DFT results

compound	space group	case	lab value	theory	volume per atom [A^3/atom]
MgZnO2	R-3m	-1.5% uniaxial strain along [11-20]	-	PET-OMat-S (machine-learned potential)	10
Sn2PtSe6	P-3m1	at 4.5 GPa	-	PBE+D3(BJ)	22
tetragonal YLaB8C4	I4/mmm, tetragonal	-	-	PET-OMat-S (machine-learned potential)	9
cubic rhenium(VI) oxide	-	input structure in space group R-3c	volume 13.02 Å³/atom (diffraction)	DFT-LDA	13